chalcopyrite AgGaSe2 (I-42d) was studied in PBE+D3, where its bulk elastic modulus equals 56 GPa. As measured, AgGaSe2 (I-42d) has a bulk modulus of 59.8 GPa (chalcopyrite). Within RPBE, hcp zirconium is found to have a bulk elastic modulus of 89 GPa. Measurements on it find a bulk modulus of 95.3 GPa (hcp, 298 K, self-consistent average of single-crystal elastic constants). cubic triniobium tin was studied in optB86b-vdW, where its bulk elastic modulus equals 173 GPa. In the lab, it shows a bulk modulus of 160 GPa (300 K). kieserite-type FeSO4·H2O was studied in r²SCAN+U, where its bulk elastic modulus equals 52 GPa. When it is measured, the bulk modulus is 45 GPa (high-pressure diffraction). Within DFT-HSE06, CrVO4-type indium vanadate is found to have a bulk elastic modulus of 90 GPa. When it is measured, the bulk modulus is 69 GPa (powder, synchrotron X-ray diffraction in a diamond-anvil cell). Within RPBE, diiron phosphide (Fe2P) (P-62m) is found to have a bulk elastic modulus of 206 GPa. In experiments on Fe2P (P-62m), the bulk modulus is 165 GPa (powder). Within DFT-HSE06, spinel zinc gallate is found to have a bulk elastic modulus of 196 GPa. Experiment gives ZnGa2O4 (Fd-3m) a bulk modulus of 233 GPa (spinel). Re2C (P63/mmc) was studied in RPBE, where its bulk elastic modulus equals 389 GPa. Measurements on it find a bulk modulus of 405 GPa (powder XRD under compression). Within DFT (LDA), gillespite I (BaFeSi4O10) is found to have a bulk elastic modulus of 94 GPa. When it is measured, the bulk modulus is 62 GPa (gillespite I (tetragonal), single crystal, isothermal, static compression). Within B3LYP, Reuss's bound, as under hydrostatic pressure, YAB (YAl3(BO3)4) (R32) is found to have a bulk elastic modulus of 187 GPa. zircon-type dysprosium vanadate was studied in HSE06+D3, where its bulk elastic modulus equals 152 GPa. As measured, it has a bulk modulus of 118 GPa (powder, high-pressure X-ray diffraction in boron nitride). Within RPBE, CsCl-type cesium iodide is found to have a bulk elastic modulus of 7 GPa. In the lab, it shows a bulk modulus of 12.6 GPa. Within PBE0, tetragonal dimolybdenum nitride is found to have a bulk elastic modulus of 342 GPa. When Mo2N (phase not stated) is measured, the bulk modulus is 301 GPa. Within vdW-DF3-opt2, corundum-type V2O3 (R-3c) is found to have a bulk elastic modulus of 244 GPa. In the lab, it shows a bulk modulus of 175 GPa (powder, X-ray diffraction under hydrostatic compression). Within MS2, Na3Li(SO4)2·6H2O (R3c) is found to have a bulk elastic modulus of 33 GPa. chromium(III) oxychloride (CrOCl) (Pmmn) was studied in rVV10, where its bulk elastic modulus equals 49 GPa. In the lab, it shows a bulk modulus of 29 GPa (orthorhombic FeOCl-type layered ambient phase, single crystal, single-crystal x-ray diffraction in diamond anvil cell).